DFT results

At the PBE0 level, ordered Ge<sub>0.5</sub>Si<sub>0.5</sub>O<sub>2</sub> (space group Cmmm) shows a computed largest E<sub>g</sub> near the Fermi energy of 5.720 eV and a computed HOMO-LUMO gap of 5.720 eV. According to GLLB-SC, Si2P2S (space group Cmc21) has an electron effective mass of 0.36 m_0. According to r2SCAN, N incorporated on the O sublattice (site 2 of 3) in β-Li<sub>3</sub>PO<sub>4</sub> (1 in 16) has a substitution energy E<sub>sub</sub> of 5.4 eV. According to LDA, Fe4Co (space group I4/mmm) has a computed electronic band gap of 0.0 eV. According to HSE06@PBE, a freestanding sheet of ordered MgI<sub>0.75</sub>Br<sub>1.25</sub> has an ionization energy of 6.9 eV. According to HSEsol, the (0001) β-Sn<sub>3</sub>N<sub>4</sub> surface (3.5 Å film) has an ionization energy of 6.9 eV. When Sn3N4 (Fd-3m) is measured, the ionisation energy is 5.9 eV (film). At the PBEsol level, a neutral Zn vacancy in ordered Mg<sub>0.5</sub>Zn<sub>0.5</sub>O (space group R-3m) (under -3% of biaxial strain in the (0001) plane ({111} on the underlying cubic axes), 28-atom cell) (remark: doubtful: the moment doesn't fit the electron count, so bands are partly filled on this k-mesh) shows a cell spin magnetic moment of 0.795 Bohr magnetons and a maximum local spin moment of 0.052 Bohr magnetons. At the rev-vdW-DF2 level, a freestanding sheet of PbCdBr<sub>4</sub> (space group P2/m) (2 layers) shows an ionization energy of 6.9 eV. According to PBEsol+U, rhombohedral BaTiO3 (space group R3m) (remark: doubtful: this method may have relaxed the cell to another structure than the given one) has a V/N of 13 Å3/atom. Experiment gives BaTiO3 (R3m) a volume of 12.84 Å³/atom (diffraction). At the PBEsol level, a neutral Zn-on-Cd antisite in CdHgZn2S4 (space group P3m1) (32-atom cell, from the pure elements) shows an E<sub>form</sub> of -0.4 eV. According to PBEsol, a neutral N vacancy (site 2 of 4) in Sc<sub>2</sub>InN<sub>3</sub> (space group C2/m) (24-atom cell, from the pure elements) has an E<sub>form</sub> of 2.6 eV. At the MACE-MPA-0 (machine-learned potential) level, the (001) facet of maslovite (PtBiTe) (6.8 Å film) shows a surface formation energy of 0.3 J/m^2. According to revPBE+D3(BJ), a freestanding sheet of CdCl<sub>2</sub> (space group R-3m) (2 layers) has a computed direct gap E<sub>g</sub>,dir of 3.855 eV. In the lab, bulk CdCl2 (R-3m) shows a band gap of 6.4 eV (single crystal, near-normal-incidence reflectance). At the rigid-ion Morse (force field) level, the (100) Sr<sub>2</sub>TiSnO<sub>6</sub> surface (space group I4/m) (11.1 Å film) (remark: doubtful) shows a surface formation energy of 1.7 J/m^2. At the PBE level, PdPtCu<sub>6</sub> (space group Fm-3m) shows a density of 10.98 g cm⁻³, an average nearest-neighbor distance of 2.633 Å, a lattice constant a of 7.447 Å, an average distance between Pt and its 12 nearest neighbours of 2.633 Å and an average distance between Pd and its 12 nearest neighbours of 2.633 Å. According to PBEsol, the (110) Pb<sub>3</sub>S<sub>2</sub>Se surface (space group I4/mmm) (11.9 Å film) has an average nearest-neighbor distance of 2.764 Å, a film thickness measured between the outermost atomic centers of 9.042 Å and a minimum nearest-neighbour distance of 2.706 Å. At the MACE-MPA-0 (machine-learned potential) level, Mg<sub>3</sub>Cd<sub>3</sub>Se<sub>5</sub>S (space group P31m) shows a V/N of 28 Å3/atom. At the r2SCAN+D3(BJ)-ATM level, a freestanding sheet of 2H-TaS<sub>2</sub> (space group P6<sub>3</sub>/mmc) (5 layers) shows a density of states within about 0.2 eV of the Fermi energy of 0.728 states/eV per atom. At the PBE level, the (001) ZnBi surface (space group Pbca) (8.5 Å film) shows an ionization energy of 4.1 eV. According to PET-OMat-S (machine-learned potential), Ga incorporated on the Ge sublattice in GeSi<sub>3</sub>C<sub>3</sub>Sn (space group P3m1) (1 in 4) has a substitution energy E<sub>sub</sub> of -0.2 eV. At the MACE-MPA-0 (machine-learned potential) level, TaW<sub>3</sub>Ge<sub>4</sub>Si<sub>4</sub> (space group Cm) shows a bulk modulus B<sub>0</sub> of 212 GPa. According to SevenNet-0+D3(BJ) (machine-learned potential), cubic SrTiO3 (space group Pm-3m) has a V/N of 12 Å3/atom. Measurements on SrTiO3 (Pm-3m) find a volume of 11.91 Å³/atom (diffraction). At the rev-vdW-DF2 level, a freestanding sheet of BN (space group P-6m2) (2 layers) (remark: doubtful) shows a CBM depth below vacuum of 1.7 eV. Experiment gives BN (cubic, F-43m) an electron affinity of -0.3 eV. According to PBE+D3(BJ), a freestanding sheet of Bi<sub>2</sub>Te<sub>3</sub> (space group R-3m) (1 layer) has an ionization energy of 5.4 eV. When Bi2Te3 (R-3m) is measured, the ionisation energy is 5.3 eV (photoemission threshold). At the PBE level, NbOSe (space group P6<sub>3</sub>mc) shows a density of states within about 0.2 eV of the Fermi energy of 1.224 states/eV per atom. At the PET-OMat-S (machine-learned potential) level, CsHfBr<sub>3</sub> (space group P6<sub>3</sub>/mmc) shows a V/N of 35 Å3/atom. At the r2SCAN level, MoFe<sub>2</sub>B<sub>4</sub> (space group Immm) shows a net spin moment of 0.3 μB/atom. According to PBE, LiTiPO5 (space group Pnma) has a computed largest E<sub>g</sub> near the Fermi energy of 3.297 eV and a computed HOMO-LUMO gap of 3.297 eV. At the PBE level, the (100) NbW surface (space group Cmmm) (9.6 Å film) (remark: doubtful: it includes the strain energy of another functional's geometry) shows a surface formation energy of 3.3 J/m^2. At the PBE level, neutral H at an interstitial site in ordered Sn<sub>1.5</sub>Ge<sub>1.5</sub>N<sub>4</sub> (space group P-6) (28-atom cell) shows a cell spin magnetic moment of 1 Bohr magnetons and a maximum local spin moment of 0.353 Bohr magnetons. According to WC, the (010) FeNiB<sub>2</sub> surface (space group P2<sub>1</sub>/m) (9.0 Å film) (remark: doubtful) has a density of states within about 0.2 eV of the Fermi energy of 0.446 states/eV per atom. According to PBE, Sb substituting for Si (site 2 of 2) in SnSi3O8 (space group P2/m) (1 in 12) has a lattice constant a of 4.421 Å, a unit-cell parameter b of 2.883 Å, a lattice parameter c of 8.899 Å, an average bond length at the dopant site (6 nearest neighbors) of 2.080 Å and a ΔV/V (per-atom volumes) of 3.983 %.